At the bond-order (force field) level, zinc-blende CdTe in F4̄3m (-0.5% uniaxial strain parallel to [111]) shows a V/N of 34.0 Å3/atom. Experimentally, unstrained CdTe (F-43m) has a volume of 34.01 Å³/atom (diffraction).
According to WC, o-HfO₂ in Pca2₁ ((010) in-plane biaxial strain of +0.8%) has a V/N of 11.1 Å3/atom. Experimentally, unstrained HfO2 (P21/c) has a volume of 11.53 Å³/atom (diffraction).
At the PBE+D3(BJ) level, TaW₂MoS₈ in P3m1 shows a V/N of 17.7 Å3/atom.
According to PBE+D3(BJ), Bi₂Sb₂S₃Te₃ in R3m ((001) in-plane biaxial strain of +3%) has a V/N of 28.9 Å3/atom.
At the PET-OMat-S (machine-learned potential) level, AlBN₂ in R3m (under 2.5 GPa) shows a V/N of 8.3 Å3/atom.
According to PET-OMat-S (machine-learned potential), SiGe in R3m ((112̄0) in-plane biaxial strain of +0.5%) has a V/N of 22.1 Å3/atom.
At the CHGNet 0.3.0 (machine-learned potential) level, LaNiBN in P4/nmm ((110) in-plane biaxial strain of +2.4%) shows a V/N of 13.4 Å3/atom. As measured, unstrained LaNiBN (P4/nmm) has a volume of 13.29 Å³/atom (diffraction).
At the LDA level, Pt₃SSe₅ in P3m1 shows a V/N of 19.0 Å3/atom.